Crystal  Symmetry  Case  observed  Functional  Remark  Result
Nb2S8TaZr  No. 156  -  -  optPBE-vdW  -  formation energy -1.27 eV/atom
HfO4Zr  No. 88  -  -  r2SCAN meta-GGA  doubtful  lattice thermal conductivity along the c axis at 300 K 3.061 W/(m K)
Cu2Te2Se  R-3m  -  -  HSE06 hybrid DFT  -  theoretical band gap 0.00 eV
F6InTa  No. 166  -  -  r2SCAN meta-GGA  -  volume 16.9 Å³/atom
F2Mn2OSr2Te2  No. 139  -  -  DFT (PBEsol)  without LO-TO splitting  highest zone-center phonon 328 cm-1
CsH4RbSi2  No. 1  -  -  mBEEF  -  formation energy -0.19 eV/atom
In3Sn  No. 139  -  -  r2SCAN meta-GGA  -  formation energy 0.06 eV/atom
IrNiPt2Ta2Zn2  No. 21  +1.6% biaxial strain in the (001) plane  -  r2SCAN meta-GGA  -  volume 14.9 Å³/atom
chalcopyrite AgAlTe2  -  -  volume = 29.31 Å³/atom (diffraction)  revM06  -  volume 30.8 Å³/atom
Al4NiPdRu4  No. 38  -  -  AM05  -  theoretical band gap 0.00 eV
AlNi2  No. 36  -  -  DFT (PBEsol)  -  volume 11.6 Å³/atom
Cu6PdPt  No. 123  -  -  r2SCAN+rVV10  -  density of states within about 0.2 eV of the Fermi level 0.387 states/eV per atom
HgMn4S2Te3  R3m  on the lattice of HgZn4S2Te3  -  DFT (PBEsol)  -  magnetic moment 1.85 μB/atom
MnRu  No. 51  -  -  r2SCAN meta-GGA  -  density 10.77 g/cm³; mean distance to the nearest neighbour 2.501 Å; lattice constant a 4.084 Å; lattice constant b 2.630 Å; lattice constant c 4.478 Å; mean distance from the Ru site to its 12 nearest neighbours 2.583 Å
LaLi2NaSb2  No. 164  -  -  DFT (PBEsol)  -  elastic constant C33 69.70 GPa; elastic constant C44 35.96 GPa; Poisson's ratio (Hill average) 0.183; longitudinal speed of sound in a polycrystal 4.193 km/s; transverse speed of sound in a polycrystal 2.612 km/s; elastic Debye temperature 297.7 K
BiFeLa3  No. 160  -1% biaxial strain in the (0001) plane  -  HSE12s+SOC  -  density of states within about 0.2 eV of the Fermi level 0.677 states/eV per atom; energy relative to the unstrained cell 1.885 meV/atom; mean in-plane stress, positive in tension -1.139 GPa
Sr2TlTaO6  Fm-3m  -  -  DFT (PBEsol)  doubtful  hole mass (harmonic mean over directions) 0.589 m_e
Hf2LiN3  No. 164  -  -  DFT-LDA  -  electron effective mass 0.60 m_e
Ba2NI  R-3m  -  -  WC  -  theoretical smallest direct gap 1.045 eV
SrSiNb2O8  C2/m  -  -  HSE06 hybrid DFT  -  theoretical band gap 5.83 eV
AgSe  C2/m  -  -  rVV10  -  mean distance from the Ag site to its first shell of neighbours 2.613 Å
PPtY  No. 187  -  -  DFT (PBEsol)  -  density of states within about 0.2 eV of the Fermi level 0.387 states/eV per atom; mean Fermi velocity 5.352 10⁵ m/s
RuTa3  No. 123  -  -  DFT-LDA  -  volume 16.0 Å³/atom
Ba2BiCs2Sb  No. 115  -  -  PBE0  without LO-TO splitting  highest zone-center phonon 103 cm-1
BaCoLaO4  No. 107  -  -  DFT (PBEsol)  -  lowest optical phonon at the zone centre (negative if imaginary) 98.34 cm⁻¹
cubic Laves phase LaNi2  -  -  -  MACE-MPA-0 (machine-learned potential)  -  lowest optical phonon at the zone centre (negative if imaginary) 89.90 cm⁻¹
HfO2Sc2  No. 71  -  -  MACE-MPA-0 (machine-learned potential)  -  bulk modulus 158 GPa
Hf4S6Se4Ti  No. 156  -  -  BEEF-vdW  doubtful: the gap is so narrow that the bands may be inverted  electron effective mass 1.18 m_e
MoNi2W  No. 6  -  -  DFT (PBEsol)  -  formation energy -0.03 eV/atom
Cu2F6Sr  No. 162  on the lattice of SrNi2F6  -  PBEsol+DMFT  -  largest lasting moment of a d shell in the paramagnet 0.960 μB; largest instantaneous moment of a d shell 0.981 μB
Hg3ZnSTe3  R3m  -  -  DFT (PBEsol)  -  shear modulus (Hill average) 14.52 GPa; Young's modulus (Hill average) 39.37 GPa; elastic constant C11 70.11 GPa; elastic constant C12 37.24 GPa; elastic constant C13 29.28 GPa; elastic constant C33 76.81 GPa
CO2  Pna21  -  CO2 (Pa-3): volume = 14.82 Å³/atom (150 K, diffraction)  r2SCAN meta-GGA  -  volume 7.5 Å³/atom